Crystal & Space group & Case & Functional & Remark & Volume [Å³/atom] & measured \\
\hline
L12 TiZn$_{3}$ & - & - & r²SCAN & - & 14.6 & volume 15.20 Å³/atom (diffraction) \\
trigonal GaSbBN$_{3}$ & P3m1, no. 156 & - & rev-vdW-DF2 & - & 14.3 & - \\
orthorhombic Sr$_{2}$PdO$_{3}$ & Immm, no. 71 & - & PET-OMat-S (machine-learned potential) & - & 15.5 & volume 15.05 Å³/atom (diffraction) \\
monoclinic Mo$_{4}$S$_{5}$Se$_{3}$ & Pm, no. 6 & ordered Pm structure with 25% unlike-atom pairs & GFN1-xTB (tight binding) & doubtful: it relaxed to a cell whose proportions differ from the given one's by over 8% & 18.8 & - \\